Computed values

Ti$_{3}$Mo$_{3}$Ga$_{4}$ in Amm2, no. 38 by DFT-r2SCAN -> density of states within about 0.2 eV of the Fermi level 0.362 states/eV per atom
MgZnO$_{2}$ in P3m1, no. 156, +2% [0001] uniaxial strain by HSE03 -> calculated band gap 3.01 eV [experimental value: Mg0.5Zn0.5O (alloy): band gap 4.5 eV (film, metastable solid solution)]
bcc nickel by DFT-PBE -> density of states within about 0.2 eV of the Fermi level 1.625 states/eV per atom, mean Fermi velocity 2.775 10⁵ m/s, spin polarisation near the Fermi level -56.28 %, largest spin moment on one atom 0.552 μB [experimental value: Ni (Fm-3m): ordered moment 0.6 μB (for Ni, reduced to saturation at 0 K)]
In$_{2}$AlP$_{3}$ in P3m1, no. 156 by RPBE -> calculated band gap 1.34 eV
MgZnHf$_{2}$O$_{6}$ in R3, no. 146 by DFT-PBE -> formation energy -2.83 eV per atom
Ga$_{5}$AlSb$_{6}$ in P3m1, no. 156, (11$\bar{2}$0) in-plane biaxial strain of +1.5% by DFT-r2SCAN -> strain normal to the (11-20) plane -0.742 %
ZrS$_{2}$ (zirconium(IV) sulfide), 2D slab by DFT-PBE -> mean distance to the nearest neighbour 2.574 Å, height between the outermost atoms 2.899 Å, lattice constant a 3.683 Å, mean distance from the Zr site to its 6 nearest neighbours 2.574 Å
In$_{2}$BP$_{3}$ in P3m1, no. 156 by MACE-MPA-0 (machine-learned potential) (remark: without LO-TO splitting) -> highest zone-center phonon frequency 601 cm⁻¹
WSiC$_{2}$ in P3m1, no. 156, (0001) biaxial strain, ε$_{∥}$ = +2.25%, ε$_{⊥}$ = 0 by PET-OMat-S (machine-learned potential) -> energy relative to the unstrained cell 17.12 meV/atom, mean in-plane stress, positive in tension 9.349 GPa
Cs$_{2}$GeF$_{6}$ (caesium hexafluorogermanate) in Fm$\bar{3}$m, no. 225 by DFT-PBEsol -> lowest optical phonon at the zone centre (negative if imaginary) 58.91 cm⁻¹, mean electronic relative permittivity 2.110, long-wavelength refractive index (mean over directions) 1.452, birefringence (extraordinary less ordinary index) 0.000
MoSe$_{2}$ (molybdenum(IV) selenide), 2D slab, biaxially strained in plane by -0.5% by GFN1-xTB (tight binding) -> lowest optical phonon at the zone centre (negative if imaginary) 141.3 cm⁻¹
NiSi2 in Fm-3m, -1% uniaxial strain along [110] by PET-MAD-S 1.6 (machine-learned potential) -> lowest optical phonon at the zone centre (negative if imaginary) 322.4 cm⁻¹
GaAlAsSb in P3m1, no. 156, (0001) biaxial strain, ε$_{∥}$ = +2%, ε$_{⊥}$ = 0 by DFT (LDA) (remark: doubtful: the gap is so narrow that the bands may be crossed or inverted) -> calculated band gap 0.14 eV
PtNi5 in C2/m by MACE-MPA-0 (machine-learned potential) -> lowest optical phonon at the zone centre (negative if imaginary) 111.8 cm⁻¹
Ni2PdSn in Fm-3m by DFT-PBE -> volume 14.2 Å³ per atom
BaSe3 in P-421m, +2.25% biaxial strain in the (001) plane, other dimensions held by DFT-r2SCAN -> energy relative to the unstrained cell 7.257 meV/atom, mean in-plane stress, positive in tension 1.773 GPa